{"formula": "WIr", "sg": "P4/mmm", "xc": "DFT (LDA)", "computed energy band gap [eV]": 0.00}
{"formula": "hexagonal InSH", "sg": "P-6m2", "xc": "DFT-PBEsol", "cell volume per atom [Å3/atom]": 14.2}
{"formula": "hexagonal ZrCu2Sn", "sg": "P63/mmc", "xc": "DFT-r2SCAN", "phonon contribution to the basal-plane electrical resistivity at room temperature [μΩ cm]": 26.45, "c-axis electron-phonon resistivity at room temperature [μΩ cm]": 25.58, "λ": 0.148, "electron mean free path at room temperature [nm]": 19.88}
{"formula": "tetragonal B2NAs", "sg": "I-42d", "case": "with the lattice vectors of B2NP", "xc": "DFT-HSE06", "computed energy band gap [eV]": 3.13}
{"formula": "orthorhombic Li2SOH2", "sg": "Pmn21", "xc": "PBE0", "max. Γ phonon freq. (computed cell) [1/cm]": 3784, "alloy formation enthalpy from the Ama2 parent compounds LiOH and LiSH [meV per atom]": 30.88}
{"formula": "tetragonal LiGaSe2", "sg": "P-4m2", "xc": "DFT-PBEsol", "incompressibility [GPa]": 42}
{"formula": "tetragonal CaAuZn2Si", "sg": "I4mm", "xc": "r2SCAN+SOC", "mean density of states in a window of roughly ±0.2 eV centred on E_F [states/eV per atom]": 0.292}
{"formula": "In2S2Se", "sg": "R-3m", "xc": "DFT (LDA)", "cell volume per atom [Å3/atom]": 22.0}
{"formula": "monoclinic CdPSeS2", "sg": "C2/m", "xc": "HSE06+D3", "lowest zone-center optical phonon frequency (negative if imaginary) [1/cm]": 22.29}
{"formula": "monoclinic Sr6Bi3IBr2", "sg": "C2/m", "xc": "DFT-HSE06", "cell volume per atom [Å3/atom]": 39.5}
{"formula": "tetragonal BaPtAl3", "sg": "I4mm", "xc": "DFT-PBEsol", "remark": "without LO-TO splitting", "highest optical phonon frequency at Γ [1/cm]": 279}
{"formula": "cubic LaYCu2", "sg": "Fm-3m", "xc": "r2SCAN+SOC", "mean density of states in a window of roughly ±0.2 eV centred on E_F [states/eV per atom]": 0.675}
{"formula": "cubic ThN", "sg": "Fm-3m", "case": "with the lattice vectors of ScN", "xc": "TPSS", "mean density of states in a window of roughly ±0.2 eV centred on E_F [states/eV per atom]": 0.372, "average band velocity magnitude at E_F [10⁵ m/s]": 9.798}
{"formula": "tetragonal CaCoMnGe2", "sg": "I-4m2", "case": "(001) plane strained biaxially by +1%", "xc": "PET-OMat-S (machine-learned potential)", "remark": "without LO-TO splitting", "highest optical phonon frequency at Γ [1/cm]": 276}
{"formula": "TiS", "sg": "P63/mmc", "measured": "volume = 15.18 Å³/atom (diffraction)", "xc": "SevenNet-0 (machine-learned potential)", "cell volume per atom [Å3/atom]": 14.9}
{"formula": "hexagonal MoTe2", "sg": "P-6m2", "case": "(0001) plane strained biaxially by +1%", "xc": "r2SCAN+rVV10", "ε_zz (z normal to the (0001) plane) [%]": -0.356}
{"formula": "cubic ZrCr2Mn", "sg": "F-43m", "case": "with the lattice vectors of TiCr2Mn", "xc": "LAK", "remark": "doubtful", "magnetic moment per atom [Bohr magnetons per atom]": 0.17}
{"formula": "CoBi2O6", "sg": "P-31m", "xc": "DFT-HSE06", "cell volume per atom [Å3/atom]": 12.7}
{"formula": "HgZnO2", "sg": "I-42d", "xc": "DFT-PBEsol", "cell volume per atom [Å3/atom]": 14.3}
{"formula": "monoclinic MgGeP2O8", "sg": "C2/m", "xc": "DFT-PBEsol", "lowest zone-center optical phonon frequency (negative if imaginary) [1/cm]": 146.6, "⟨ε_∞⟩": 3.119, "directionally averaged long-wavelength refractive index": 1.766}
{"formula": "orthorhombic RuIr2", "sg": "Cmcm", "xc": "DFT-r2SCAN", "computed energy band gap [eV]": 0.00}
{"formula": "orthorhombic CaCdO2", "sg": "Pnma", "xc": "DFT-PBEsol", "conduction-band effective mass [m_0]": 0.26}
{"formula": "rhombohedral Li4AgI5", "sg": "R3m", "xc": "TASK", "harmonic mean of the directional hole effective masses [m_0]": 0.855}
{"formula": "triclinic Hf2TiSe3S3", "sg": "P1", "case": "at a pressure of 3 GPa", "xc": "r2SCAN+D3(BJ)", "lowest zone-center optical phonon frequency (negative if imaginary) [1/cm]": 61.79}
{"formula": "cubic ordered Hg0.25Mg0.75Te", "sg": "P-43m", "xc": "MS0", "E_form [eV/atom]": -0.79}
{"formula": "Ba4MgTe5", "sg": "R-3m", "xc": "PET-OMAD-S+D3(BJ) (machine-learned potential)", "shear modulus (VRH average) [GPa]": 18.65, "Young's modulus (Voigt–Reuss–Hill average) [GPa]": 48.09, "elastic tensor component C11 [GPa]": 56.64, "elastic tensor component C12 [GPa]": 25.57, "elastic tensor component C13 [GPa]": 29.74, "elastic tensor component C33 [GPa]": 59.98}
{"formula": "K2CaSnO4", "sg": "P2/m", "xc": "mBEEF", "cell volume per atom [Å3/atom]": 15.3}
{"formula": "rhombohedral Ag3AuSe2", "sg": "R-3m", "xc": "MACE-MPA-0 (machine-learned potential)", "remark": "without LO-TO splitting", "highest optical phonon frequency at Γ [1/cm]": 257}
{"formula": "tetragonal BGe2P", "sg": "I-42d", "xc": "MS-PBEl", "computed energy band gap [eV]": 0.69}
{"formula": "tetragonal YTiCu2", "sg": "P4/mmm", "case": "with the lattice vectors of YTiRu2", "xc": "HSE12s", "computed energy band gap [eV]": 0.00}
{"formula": "monoclinic PbSiGe2", "sg": "C2/m", "xc": "HSEsol", "cell volume per atom [Å3/atom]": 25.3}
{"formula": "rhombohedral CdAlSbSe", "sg": "R3m", "case": "(0001) plane strained biaxially by -1%", "xc": "MACE-MPA-0+D3(BJ) (machine-learned potential)", "remark": "without LO-TO splitting", "highest optical phonon frequency at Γ [1/cm]": 327}